Simulation summary

With DFT-LDA, we obtain for NbCr3C4 in Pm-3m (remark: doubtful) an atomic volume of 8.8 Å³/atom.
Calculations on Y3Ni3Cd2N2 in R-3m with r2SCAN meta-GGA yield an atomic volume of 16.7 Å³/atom.
With r2SCAN meta-GGA, we obtain for SrLaVO4 in Cmmm an atomic volume of 13.5 Å³/atom.
With CHGNet 0.3.0 (machine-learned potential), we obtain for PrNiO2 in P4/mmm an atomic volume of 12.9 Å³/atom.
With DFT (PBEsol), we obtain for Mn2PtPdNi2 in P4/mmm an atomic volume of 12.9 Å³/atom.
Calculations on perovskite BiInO3 in Pna21 (+2.25% (100) biaxial strain) with DFT (PBEsol) yield an atomic volume of 14.3 Å³/atom. Measurements on unstrained BiInO3 (Pna21) find a volume of 13.99 Å³/atom (diffraction).
With rev-vdW-DF2, we obtain for MnSe in P-3m1 (-1% (0001) biaxial strain) an atomic volume of 22.2 Å³/atom. Experimentally, unstrained MnSe (P63mc) has a volume of 24.70 Å³/atom (diffraction).
Calculations on PdAu2 in C2/m with EAM (force field) yield an atomic volume of 16.2 Å³/atom.